First-principles data

At the DFT-PBEsol level, an ultrathin sheet of SnPt4Se10 (+3% equibiaxial in-plane strain) shows an electron affinity of 4.52 eV.

According to DFT-PBE, Pb2ScTaO6 in Amm2 has an average volume per atom of 14.2 Å³/atom.

At the optB88-vdW level, CrMoC2 in P4/mmm shows a calculated band-gap energy of 0.00 eV.

At the SevenNet-l3i5 (machine-learned potential) level, Mg10TlGa in C2 (-4.5% biaxial strain parallel to (001), zero out-of-plane strain) shows a ΔE vs. the undeformed cell of 25.75 meV/atom and a mean in-plane normal stress in the tension-positive convention of -4.547 GPa.

At the HSE06@PBE level, Cd2ZnSe3 in P3m1 ((11-20) plane strained biaxially by -0.75%) shows a calculated smallest direct gap of 1.526 eV. In experiments on unstrained Cd2ZnSe3 (alloy, P63mc), the band gap is 1.99 eV (295 K, photoluminescence).

According to DFT-PBE, TaSiC2 in P6_3mc (P3m1-type order, 50% pairs of dissimilar atoms) has an E − E(P3m1 order, 25% unlike pairs) of 85.64 meV/atom.

At the revTPSS level, CoPt in Pm-3m (fixed CoFe cell) shows a magnetic moment of 0.98 μB/atom. In experiments on unstrained CoPt (L1_0, P4/mmm), the saturation moment per atom is 0.95 μB (sample only partially ordered, neutron diffraction).

At the PBE+U level, Pb3CoIrO6 in R-3c shows an average volume per atom of 14.9 Å³/atom.

According to vdW-DF, rutile ReO2 has a formation energy of -1.54 eV atom⁻¹. Experiment gives ReO2 (phase not stated) a formation enthalpy of -103.4 kcal/mol (298 K).

At the MACE-MPA-0 (machine-learned potential) level, Ge2SSe in R-3m shows a lowest optical phonon frequency at Γ (imaginary shown as negative) of -58.83 1/cm.

According to DFT-PBEsol, AuGa2 in Fm-3m has an average volume per atom of 18.8 Å³/atom. Measurements on AuGa2 (Fm-3m) find a volume of 18.57 Å³/atom (diffraction).

At the DFT-PBE level, δ-Ni2Al3 in P-3m1 shows an average DOS within approximately ±0.2 eV of the Fermi level of 0.267 states/eV per atom.

At the HSE06@PBE level, hexagonal BaBr2 in P-62m shows a calculated smallest direct gap of 4.970 eV.

According to DFT-PBE, MgS2 in R-3m has a modulus of rigidity (Hill average) of 19.16 GPa, an E_VRH of 51.75 GPa, a Poisson's ratio (Voigt–Reuss–Hill average) of 0.350, a vL (polycrystal) of 5.969 km/s, a transverse sound velocity vt of the polycrystalline aggregate of 2.866 km/s and a Debye temperature (elastic) of 347.9 K.

According to PBE+D3(BJ), P2Te3 in Pnma has an average volume per atom of 25.7 Å³/atom.

According to DFT-PBE, ScPb2NbO6 in P4/mmm has an average volume per atom of 13.8 Å³/atom.